Calculated properties

According to RPBE, HfZrCN [P3m1] has a density of states within about 0.2 eV of the Fermi energy of 0.320 states/eV per atom and a ⟨vF⟩ of 5.095 10⁵ m/s.
At the r2SCAN level, cubic Sc3InB [Pm-3m] (in the Sc3InN lattice) shows a density of states within about 0.2 eV of the Fermi energy of 0.787 states/eV per atom, a directionally averaged bare plasma frequency of 2.961 eV and a mean ρ0 × λ over crystal directions of 16.37 10⁻¹⁶ Ω m².
At the r2SCAN level, NiAs-type ScTe (under uniaxial strain of +1.2% in the [0001] direction) (remark: without LO-TO splitting) shows a highest phonon wavenumber at q = 0 (without LO–TO splitting) of 207 cm^-1.
At the BLYP level, ZrTiN [Pmn21] shows a theoretical Eg of 0.00 eV.
At the PW91 level, trigonal InAuAgSb [P3m1] shows a density of states within about 0.2 eV of the Fermi energy of 0.366 states/eV per atom and a ⟨vF⟩ of 9.113 10⁵ m/s.
According to PET-OMat-S (machine-learned potential), trigonal CaAl2C2 [P-3m1] has an incompressibility of 120 GPa.
According to PBE, zircon-type LuVO4 [I41/amd] has a theoretical minimum direct band gap of 2.923 eV. Measurements on it find a band gap of 3.87 eV (luminescence excitation spectra).
According to PBEsol, tetragonal CaNi2Si2 [I4/mmm] has an incompressibility of 115 GPa.
At the GFN1-xTB (tight binding) level, trigonal Al2PAs [P3m1] (ε_biax = +3.6% in the (0001) plane, all other strains zero) shows an energy relative to the unstrained structure of 26.07 meV per atom and an average in-plane stress (tensile positive) of 4.905 GPa.
According to LDA, trigonal Hf2TiN3 [P-3m1] has a density of states within about 0.2 eV of the Fermi energy of 0.324 states/eV per atom.
At the MACE-MPA-0 (machine-learned potential) level, hexagonal IrRhCu6 [P-6m2] shows a C44 of 42.17 GPa, a ν_VRH of 0.359, a longitudinal sound speed in the polycrystalline material of 4.478 km s⁻¹, a transverse acoustic velocity vT in polycrystalline form of 2.097 km s⁻¹ and a Debye temperature (elastic) of 301.7 K.
At the PET-OMAD-S (machine-learned potential) level, cubic BeZn3Te4 [P-43m] shows a mean atomic volume of 26.5 Å3/atom.